{"formula": "LiGaS2", "sg": "P3121", "xc": "r2SCAN+rVV10", "net magnetization [Bohr magnetons per atom]": 0.00}
{"formula": "Mn3NiZnB4", "sg": "Imm2", "xc": "r2SCAN meta-GGA", "compression modulus [GPa]": 192}
{"formula": "Tl4InS3", "sg": "I4/m", "xc": "HSE06 hybrid DFT", "calculated Eg [eV]": 1.24}
{"formula": "Cs2Cu3SnF12", "sg": "R-3m", "xc": "r2SCAN meta-GGA", "mass density [g/cc]": 4.48, "E_hull (compound itself excluded from the hull) [meV atom⁻¹]": -1, "E_coh [eV per atom]": 3.92}
{"formula": "AuSCl", "sg": "P2_1/m", "xc": "HSE06+D3", "ΔHf [eV per atom]": -0.06}
{"formula": "Cs4CaNi3F12", "sg": "R-3m", "xc": "r2SCAN+U", "remark": "the magnetic order is undecided", "largest atomic magnetic moment [μB]": 1.75, "magnetization [T]": 0.21, "magnetic energy difference ΔE = E_other − EFM (lowest-energy other order) [meV per magnetic atom]": 0.0}
{"formula": "Ti2Rh2In", "sg": "P4/mbm", "xc": "r2SCAN meta-GGA", "net magnetization [Bohr magnetons per atom]": 0.00}
{"formula": "cesium monouranate", "sg": "I4/mmm", "xc": "r2SCAN meta-GGA", "volume [Å³ per atom]": 20.7}
{"formula": "Y2Co3", "sg": "Cmce", "case": "non-spin-polarized", "xc": "r2SCAN meta-GGA", "volume [Å³ per atom]": 16.9}
{"formula": "CmWO3N", "sg": "Cc", "case": "species: N2, start: crystal", "xc": "r2SCAN+rVV10", "remark": "the crystal is unstable", "N2 release energy [eV per molecule]": -0.71}
{"formula": "Na6MgSe3S", "sg": "P6_3mc", "case": "gap: HSE06, wavelength: 589, thickness: 500", "xc": "an independent-particle absorption spectrum (r2SCAN+rVV10, shifted to HSE06's gap)", "Abbe number": 14.2}
{"formula": "TlYS2", "sg": "P6_3/mmc", "xc": "HSE06 hybrid DFT", "volume [Å³ per atom]": 26.2}
{"formula": "potassium chromate(V)", "sg": "I-42m", "xc": "DFT (PBE)", "mass density [g/cc]": 2.36, "E_hull (compound itself excluded from the hull) [meV atom⁻¹]": 0, "E_coh [eV per atom]": 4.23, "density of states at the Fermi level [per eV per atom]": 0.78}
{"formula": "ZrTiNi2Sn2", "sg": "R3m", "xc": "r2SCAN meta-GGA", "ΔHf [eV per atom]": -0.66}
{"formula": "YURh6B2", "sg": "Fm-3m", "xc": "DFT (PBE)", "mass density [g/cc]": 10.80, "E_hull (compound itself excluded from the hull) [meV atom⁻¹]": 5, "E_coh [eV per atom]": 6.42, "density of states at the Fermi level [per eV per atom]": 0.95}
{"formula": "KBiTiS4", "sg": "Pmma", "xc": "r2SCAN+rVV10", "net magnetization [Bohr magnetons per atom]": 0.00}
{"formula": "ZrCoRuAl", "sg": "I-4m2", "xc": "r2SCAN meta-GGA", "mass density [g/cc]": 7.88, "E_hull (compound itself excluded from the hull) [meV atom⁻¹]": 22, "E_coh [eV per atom]": 5.69, "density of states at the Fermi level [per eV per atom]": 0.28}
{"formula": "Na4TiFe2As4", "sg": "I-42m", "xc": "r2SCAN+rVV10", "mass density [g/cc]": 3.98, "E_hull (compound itself excluded from the hull) [meV atom⁻¹]": 65, "E_coh [eV per atom]": 3.37}
{"formula": "PdTa2S6", "sg": "C2/m", "xc": "HSE06 hybrid DFT", "calculated Eg (direct) [eV]": 0.66}
{"formula": "TiTaTe", "sg": "P4/nmm", "xc": "r2SCAN+rVV10", "net magnetization [Bohr magnetons per atom]": 0.00}
{"formula": "KVF3", "sg": "R-3m", "xc": "PBE0", "calculated Eg (direct) [eV]": 4.24, "mass density [g/cc]": 3.29}
{"formula": "Rb7Br9", "sg": "Pccm", "xc": "r2SCAN+rVV10", "volume [Å³ per atom]": 40.1}
{"formula": "BaAgSn", "sg": "P6_3/mmc", "xc": "r2SCAN meta-GGA", "mass density [g/cc]": 6.54, "E_hull (compound itself excluded from the hull) [meV atom⁻¹]": 23, "E_coh [eV per atom]": 3.26, "density of states at the Fermi level [per eV per atom]": 0.20}
{"formula": "LiVSi2O6", "sg": "Pbcn", "xc": "r2SCAN+U", "volume [Å³ per atom]": 10.4, "measured": "LiVSi2O6 (C2/c): volume 10.33 Å³/atom (diffraction)"}